Calculated properties

* Cd2CrO4 in No. 139, under 5 GPa pressure: DFT (PBE) atomic volume 11.6 A^3/atom
* Pd3HgCd3Sn in No. 6, ε_biax = +2% in the (100) plane, all other strains zero: DFT (PBE) mean distance to the closest neighbouring atom 2.823 angstrom, minimum first-shell coordination distance d_min of Pd 2.811 angstrom, largest Pd–ligand distance in the first coordination shell 3.477 angstrom
* fluorite MgF2 in No. 225: PET-OMAD-S (machine-learned potential) (remark: without LO-TO splitting) maximum zone-center phonon frequency (no LO-TO splitting) 394 cm^-1; vs measured: MgF2 (rutile, P42/mnm): highest zone-centre phonon = 511.2 cm⁻¹ (single crystal, 300 K, Raman spectroscopy)
* V in No. 229: DFT (PBEsol) incompressibility 198 GPa; vs measured: bulk modulus = 161.9 GPa (bcc)